| crystal | space group | system | functional | calculated band gap E_g [eV] | experimental value |
|---|---|---|---|---|---|
| ordered Sn₀.₂₅Si₀.₇₅ | No. 156 | -3% uniaxial deformation along [0001] | PBEsol | 0.0 | - |
| Hf₂TaC₂N | No. 107 | - | EV93 | 0.0 | - |
| ordered Ga₀.₂₅Al₀.₇₅As₀.₅P₀.₂₅Sb₀.₂₅ | No. 6 | (001) biaxial strain, ε = -1% | r2SCAN | 0.6 | - |
| alpha-tin monosulfide | - | (001) biaxial strain, ε = -1.5% | HSE06 | 1.3 | unstrained SnS (Pnma): band gap = 1.01 eV (powder, diffuse reflectance spectroscopy) |
| NbWTa2Si4 | Pmm2 | - | BEEF-vdW | 0.0 | - |
| Ti₂PtNiAl₂ | No. 187 | - | OFR2 | 0.0 | - |
| KInS | No. 11 | - | r2SCAN+SOC | 1.2 | - |
| ZnScSe₂ | No. 123 | in the unit cell of MgScSe₂ | HSE06 | 0.0 | - |
| Mg₃Zn₃S₂TeSe₃ | No. 8 | - | HSE06 | 2.2 | - |
| chalcopyrite copper gallium sulfide | No. 122 | - | PBEsol | 0.8 | band gap = 2.38 eV (chalcopyrite, 298 K) |
| BN | F-43m | - | PBEsol+D3 | 4.4 | band gap = 6.4 eV (cubic) |
| SrAgAsO₄ | No. 63 | - | HSE06 | 3.1 | - |
| VPt2S6 | C2/m | on the lattice of SnPt2S6 | r2SCAN+D3(BJ) | 0.0 | - |
| SrLaLiSSe2 | Cmcm | - | HISS+SOC | 2.8 | - |
| ordered Ga₀.₆Al₀.₄As | No. 160 | - | r2SCAN+rVV10 | 1.3 | Ga0.6Al0.4As (alloy, F-43m): band gap = 1.92 eV (film, 296 K, band-edge photoluminescence peak energy, composition by AES) |
| germanium dichloride (GeCl₂) | No. 19 | - | TPSSh | 3.2 | - |